With DFT-PBEsol, we obtain for CoPdAg2In (P3m1) a bulk modulus of 113 GPa.
With DFT (LDA), we obtain for AgAlSe2 (silver aluminium selenide) (P-4m2, no. 115) a volume of 23.8 Å³/atom. As measured, AgAlSe2 (I-42d) has a volume of 23.83 Å³/atom (diffraction).
Calculations on Ba2CrSbO6 (Fm-3m, no. 225) (-0.75% (111) biaxial strain) with DFT-HSE06 yield a lattice constant a of 8.009 Å, a density of 7.040 g/cm³, a mean distance to the nearest neighbour of 2.156 Å, a shortest distance from Ba to its first shell of neighbours of 2.821 Å, a longest distance from Ba to its first shell of neighbours of 2.842 Å and a strain normal to the (111) plane of 0.402 %.
With rMGGAC, we obtain for BaYS2F (P4/mmm, no. 123) a hole mass (harmonic mean over directions) of 0.631 m_e.